{"compound": "Ga2B4O9", "space_group": "#12", "method": "DFT (r2SCAN)", "volume per atom [A^3/atom]": 11}
{"compound": "Y3Mg3N5", "space_group": "#160", "method": "DFT (r2SCAN)", "volume per atom [A^3/atom]": 14}
{"compound": "zinc selenocyanate (Zn(SeCN)2)", "space_group": "#19", "method": "DFT (r2SCAN)", "volume per atom [A^3/atom]": 23}
{"compound": "KTh2V3O12", "space_group": "#70", "method": "DFT (r2SCAN)", "volume per atom [A^3/atom]": 15}
{"compound": "RbH", "space_group": "P63/mmc", "method": "hybrid DFT (HSE06)", "volume per atom [A^3/atom]": 27, "lab value": "RbH (Fm-3m): volume 27.35 Å³/atom (298 K, diffraction)"}
{"compound": "NiAs-type palladium antimonide", "method": "DFT (r2SCAN)", "volume per atom [A^3/atom]": 21, "lab value": "volume 20.10 Å³/atom (diffraction)"}
{"compound": "LaInOI2", "space_group": "#129", "method": "rev-vdW-DF2", "volume per atom [A^3/atom]": 31}
{"compound": "CsAu3Te2", "space_group": "#164", "method": "r²SCAN+rVV10", "volume per atom [A^3/atom]": 33}
{"compound": "TcRh", "space_group": "#166", "method": "DFT (PBEsol)", "volume per atom [A^3/atom]": 14}
{"compound": "Rh3Pb", "space_group": "#221", "method": "DFT (r2SCAN)", "volume per atom [A^3/atom]": 16}
{"compound": "Ac2BeO4", "space_group": "#14", "method": "DFT (r2SCAN)", "volume per atom [A^3/atom]": 14}
{"compound": "WMo2Te2O15", "space_group": "P1", "method": "DFT (r2SCAN)", "volume per atom [A^3/atom]": 12}
{"compound": "chalcopyrite cadmium germanium arsenide", "method": "r²SCAN+rVV10", "volume per atom [A^3/atom]": 25}
{"compound": "La3Y2C", "space_group": "P63/mmc", "method": "DFT (PBEsol)", "volume per atom [A^3/atom]": 28}
{"compound": "calcium sulfate (CaSO4)", "space_group": "#40", "system": "no spin", "method": "DFT (r2SCAN)", "volume per atom [A^3/atom]": 13, "lab value": "CaSO4 (Cmcm): volume 12.72 Å³/atom (diffraction)"}
{"compound": "Cs4BeAs2", "space_group": "#166", "method": "DFT (r2SCAN)", "volume per atom [A^3/atom]": 43}